- monoclinic KEuPSe$_{4}$ (space group P2$_{1}$/m): r2SCAN0 theoretical E$_{g}$ 2.9 eV [measured: band gap = 1.88 eV]
- rhombohedral SnP$_{2}$S$_{6}$ (space group R3): DFT-r2SCAN average volume per atom 24 A^3/atom
- Ti2InC (space group P63/mmc): DFT-PBEsol single-crystal elastic constant C33 263 GPa, single-crystal elastic constant C44 93.3 GPa, single-crystal elastic constant C66 116 GPa
- monoclinic Ga$_{2}$O$_{3}$: PBE+D3 formation energy from the elements -1.9 eV/atom [measured: formation enthalpy = -1089.1 kJ/mol (β, monoclinic)]
- α-GeSe: OFR2 theoretical E$_{g}$ 0.9 eV [measured: band gap = 1.16 eV (orthorhombic)]
- rock-salt VN (space group Fm-3m): r2SCAN+rVV10 local spin moment on V 1.03 Bohr magnetons
- alpha-Mg$_{3}$Bi$_{2}$: PBE0 bulk modulus B 41 GPa [measured: bulk modulus = 37 GPa (trigonal CaAl2Si2-type, 300 K, equation of state fit to powder XRD)]
- rhombohedral KIO3 (space group R3m): DFT (LDA) static dielectric constant κ 12 [measured: KIO3 (P1): static permittivity = 16.85 (298 K, at 2 MHz)]
- chalcopyrite CuGaTe$_{2}$: DFT-HSE06 single-crystal elastic constant C33 75.7 GPa, single-crystal elastic constant C44 36.1 GPa, single-crystal elastic constant C66 35.8 GPa
- MnP-type IrSi (space group Pnma): r2SCAN+D4 average volume per atom 14 A^3/atom [measured: volume = 13.99 Å³/atom (diffraction)]
- HgIn2Se4 (space group I-4): DFT-PBE theoretical smallest valence-to-conduction band separation at the same k-point 0.62 eV [measured: band gap = 1.58 eV (experimental column of Table 2)]
- fluorite CaF$_{2}$: r2SCAN+rVV10 formation energy from the elements -4.3 eV/atom [measured: formation enthalpy = -1219.6 kJ/mol, or -4.2134 eV/atom]
- orthorhombic Li$_{2}$Mo$_{2}$O$_{5}$(SeO$_{3}$)$_{2}$ (space group Pmn2$_{1}$), at the r2SCAN geometry: G0W0 from r2SCAN, plus r2SCAN's shift by spin-orbit coupling theoretical E$_{g}$ 4.7 eV
- orthorhombic BaSn$_{2}$S$_{5}$ (space group Pccn): DFT (LDA) a-axis lattice constant 6.601 Å, length of lattice vector b 10.532 Å, lattice parameter c 10.995 Å [measured: a = 6.674, b = 10.607, c = 11.394 Å (293 K, diffraction, on the paper's own axes)]
- B2 YMg (space group Pm-3m): DFT-r2SCAN average volume per atom 28 A^3/atom [measured: volume = 27.37 Å³/atom (diffraction)]
- orthorhombic Cu$_{2}$ZnSiS$_{4}$ (space group Pmn2$_{1}$): DFT-PBE average volume per atom 18 A^3/atom [measured: volume = 18.26 Å³/atom (296 K, diffraction)]
- monoclinic NiPS$_{3}$ (space group C2/m): revTPSS (remark: it relaxed far from the starting structure) average volume per atom 23 A^3/atom
- tetragonal Na$_{3}$MoO$_{4}$Cl (space group P4/nmm): DFT-PBEsol a-axis lattice constant 7.490 Å, lattice parameter c 5.322 Å [measured: a = 7.494, c = 5.341 Å (296 K, diffraction)]
- spinel CdCr$_{2}$S$_{4}$: DFT-PBE formation energy from the elements -0.7 eV/atom
- monoclinic Li$_{2}$In$_{2}$SiSe$_{6}$ (space group Cc): DFT-PBEsol formation energy from the elements -0.7 eV/atom
- CeMoO4Cl (space group Pc): MS2 average volume per atom 16 A^3/atom [measured: volume = 15.71 Å³/atom (297 K, diffraction)]
- Mn3O4 (space group I41/amd): r2SCAN+rVV10 (remark: without LO-TO splitting) highest Γ-point phonon frequency 632 cm^-1 [measured: highest zone-centre phonon = 660 cm⁻¹ (tetragonal spinel, single crystal, 300 K, Raman scattering)]
- löllingite-type RuAs$_{2}$: B3LYP average volume per atom 17 A^3/atom [measured: volume = 16.61 Å³/atom (diffraction)]
- ZnCr2Se4 (space group Fd-3m): r2SCAN+D4 net magnetic moment μ 0.9 μ_B/atom [measured: saturation moment per atom = 0.8571 μB (spinel, 2 K, magnetisation)]
- antifluorite Rb$_{2}$S: BLYP formation energy from the elements -1.1 eV/atom [measured: formation enthalpy = -361 kJ/mol (298 K)]
- Pb4(BO3)2(SO4) (space group P21/c): optB86b-vdW average volume per atom 15 A^3/atom [measured: volume = 14.55 Å³/atom (294 K, diffraction)]
- cubic CsPbCl$_{3}$: revTPSS average volume per atom 37 A^3/atom [measured: volume = 35.22 Å³/atom (diffraction)]
- orthorhombic RuGa$_{2}$ (space group Fddd): revPBE+D3 average volume per atom 14 A^3/atom
- forsterite (Mg2SiO4) (space group Pnma): MS2 average volume per atom 10 A^3/atom [measured: volume = 10.37 Å³/atom (298 K, diffraction)]
- AuCu3-type TmPt$_{3}$: revPBE+D3 (remark: 4f moments left out) net magnetic moment μ 0.0 μ_B/atom
- rocksalt BaS: DFT-PBEsol optical permittivity ε$_{opt}$ 4.99 [measured: electronic permittivity = 4.64 (rock-salt)]
- PbCrO4 (space group P21/c): PBE+U isotropic shear modulus 15.2 GPa, tensile modulus (isotropic) 38.7 GPa, ν (polycrystalline) 0.274, single-crystal elastic constant C11 80.7 GPa, single-crystal elastic constant C12 4.5 GPa, single-crystal elastic constant C13 21.3 GPa